Simulation summary

## C40 NbSi2 (P6422)
PET-OMat-S (machine-learned potential) results
atomic volume: 14.8 A^3/atom
measured: volume = 14.60 Å³/atom (diffraction)

## layered perovskite RbLaTa2O7
r²SCAN results
calculated minimum direct band gap: 2.946 eV

## orthorhombic Cd2SnMgS4 (Pmm2)
GGA-PBE results
density: 3.524 g/cm3
mean NN distance: 2.532 Å
length of lattice vector a: 4.147 Å
b-axis lattice constant: 9.382 Å
lattice parameter c: 6.009 Å
average distance from the S site to the atoms in its nearest-neighbour shell: 2.593 Å

## rhombohedral V2CSi (R-3m), +2.25% biaxial strain in the (0001) plane
SevenNet-l3i5 (machine-learned potential) results
strain-induced change in total energy: 7.406 meV per atom
mean in-plane stress σ∥ (positive = tensile): 4.534 GPa

## hexagonal MgScPtSi (P63mc), -4.5% uniaxial strain along [1-100], other dimensions held
GGA-PBEsol results
D(E) averaged from about 0.2 eV below to about 0.2 eV above EF: 0.422 states/eV per atom
strain-induced change in total energy: 25.45 meV per atom
σ (uniaxial, tension positive): -10.16 GPa

## monoclinic GeSiO2S2 (C2)
SevenNet-l3i5 (machine-learned potential) results
remark: without LO-TO splitting
highest-frequency Γ mode without LO–TO splitting: 992 cm^-1

## 21R-SiC
PET-OMAD-S (machine-learned potential) results
heat of formation: -0.27 eV/atom
measured: SiC (phase not stated): formation enthalpy = -67 kJ/mol (298 K)

## Si3CGe2 (Cm)
GGA-PBE results
D(E) averaged from about 0.4 eV below to about 0.4 eV above EF: 0.143 states/eV per atom